Computed values

PET-OMAD-S (machine-learned potential) run on ZnRhMg (space group Amm2) finished: lowest optical phonon at the zone centre (negative if imaginary) = 71.91 cm⁻¹
r2SCAN+D3(BJ) run on Lu4N2Te2Se (space group C2/m) finished: hole mass (harmonic mean over directions) = 0.332 m_e
rMS-RPBEl run on CuPd (space group R-3m) finished: volume = 13.3 Å³/atom; vs experiment: CuPd (Pm-3m): volume 13.34 Å³/atom (diffraction)
r²SCAN run on Sr4BaTe5 (space group I4/mmm) (remark: without LO-TO splitting) finished: top optical phonon = 141 cm-1
DD-RSH-CAM run on Zn2GeO4 (space group Pbam) finished: calculated band gap = 5.07 eV; vs experiment: Zn2GeO4 (R-3): band gap 4.9 eV (300 K)
MACE-MPA-0 (machine-learned potential) run on ordered W0.5Mo0.5Al (space group Pm) (remark: without LO-TO splitting) finished: top optical phonon = 324 cm-1
r²SCAN run on ordered Mg0.5Zn0.5SnTe2 (space group C2/m) finished: density = 6.070 g/cm³, mean distance to the nearest neighbour = 2.988 Å, lattice constant a = 14.38 Å, lattice constant b = 4.304 Å, lattice constant c = 7.509 Å, β of the conventional cell = 99.53 °
PET-MAD-S 1.6 (machine-learned potential) run on CaFI (space group P4/nmm) finished: bulk modulus = 21 GPa
r²SCAN run on PbZnSn4S2Te4 (space group Cm) finished: volume = 31.6 Å³/atom
HSE12 run on MoV2O8 (space group Cmm2), under uniaxial strain of -1.5% in the [010] direction finished: calculated smallest direct gap = 3.125 eV
r2SCAN+SOC run on CuAl2 (space group C2/c) finished: density of states within about 0.2 eV of the Fermi level = 0.320 states/eV per atom
SCAN run on Al4CuTi (space group I4/mmm) finished: volume = 18.4 Å³/atom
OFR2 run on LaNa3O3 (space group Pm-3m) finished: calculated band gap = 0.94 eV
GGA-PBEsol run on AlNaRbCsH6 (space group F-43m) finished: lowest optical phonon at the zone centre (negative if imaginary) = 85.50 cm⁻¹, mean electronic relative permittivity = 3.714, long-wavelength refractive index (mean over directions) = 1.927, birefringence (extraordinary less ordinary index) = 0.000
RS-DDH run on CIn4Cl6O (space group R3m) finished: calculated band gap = 3.65 eV
PET-OMat-S+D3(BJ) (machine-learned potential) run on AgLuS2 (space group C2) finished: shear modulus (Hill average) = 28.41 GPa, Young's modulus (Hill average) = 75.69 GPa, Poisson's ratio (Hill average) = 0.332, longitudinal speed of sound in a polycrystal = 4.019 km/s, transverse speed of sound in a polycrystal = 2.014 km/s, elastic Debye temperature = 245.5 K
optB88-vdW run on Zr2Ta3Sc (space group P-62m) (remark: doubtful: it includes the strain energy of another functional's geometry) finished: energy of formation = 0.22 eV/atom
r²SCAN run on Cu2NiRh (space group Fm-3m) finished: net moment = 0.35 μB/atom
PET-MAD-S 1.6 (machine-learned potential) run on Zn3Pd2 (space group R-3m) finished: lowest optical phonon at the zone centre (negative if imaginary) = 113.4 cm⁻¹
HISS run on Ba2Pt3Ga (space group Pmm2) finished: volume = 26.2 Å³/atom
CAM-B3LYP run on Mg2C3 (space group C2/m) finished: calculated band gap = 4.94 eV
N12 run on NbVP2 (space group Pmc2_1) finished: density of states within about 0.2 eV of the Fermi level = 0.388 states/eV per atom
WC run on hexagonal close-packed Li finished: density of states within about 0.4 eV of the Fermi level = 0.464 states/eV per atom
optB88-vdW run on ordered Sn0.5Ge0.5Se0.5Te0.5 (space group Pmc2_1) (remark: without LO-TO splitting) finished: top optical phonon = 187 cm-1